Simulation summary

Pt / AM05 / calculated band gap 0.00 eV [lab value: band gap = 0 eV (a metal, no gap)]
Ba2LaNbS6 in C2/m, monoclinic / PBE / calculated band gap 0.78 eV
CuGaSeTe in I4mm, tetragonal / rev-vdW-DF2 / calculated band gap 0.00 eV [lab value: CuGaSeTe (I-42d): band gap = 1.5 eV (film, optical transmittance and reflectance)]
NiAs-type MoN in P63/mmc / r2SCAN+SOC / calculated band gap 0.00 eV [lab value: MoN (phase not stated): band gap = 0 eV (a metal, no gap)]
ordered Sn0.25Si0.75C in P-43m, cubic, ε_[111] = -2.4%, uniaxial / HSE06@PBE / calculated band gap 2.36 eV
ordered Ge2.5Si0.5N4 in I-4, tetragonal / HSE06@PBE / calculated band gap 3.96 eV
WS2 in P63/mmc / GW (G₀W₀@PBE) / calculated band gap 1.35 eV [lab value: band gap = 1.3 eV (approximate)]
2H-GaP / LDA / calculated band gap 1.11 eV [lab value: GaP (P63mc): band gap = 2.19 eV (nanostructure, film, 10 K, photoluminescence excitation)]
ordered Hf0.5Zr0.25Ti0.25O2 in Cm, monoclinic / RPBE / calculated band gap 2.98 eV
ordered GeS0.5Se0.5 in Amm2, orthorhombic / PBE0 / calculated band gap 1.53 eV [lab value: GeS0.5Se0.5 (alloy, Pnma): band gap = 1.38 eV (polarised absorption and photoreflectance)]
BaCaTi2O6 in Amm2 / PBE / calculated band gap 2.11 eV
CdZnTe2 in R3m / HSE06@PBE / calculated band gap 1.57 eV
wurtzite AlSb, -1.5% biaxial strain parallel to (0001) / PBE0 / calculated band gap 2.22 eV [lab value: unstrained AlSb (zincblende, F-43m): band gap = 1.63 eV]
ordered NaTa0.5Nb0.5O3 in R-3, rhombohedral / r²SCAN / calculated band gap 2.82 eV
LaAgO2 in R-3m, rhombohedral / r²SCAN / calculated band gap 3.32 eV
CrVO4 in Cmmm, orthorhombic, uniaxially strained by -3% along [001], zero transverse strain / PBEsol / calculated band gap 0.00 eV [lab value: unstrained CrVO4 (phase II): band gap = 2.6 eV]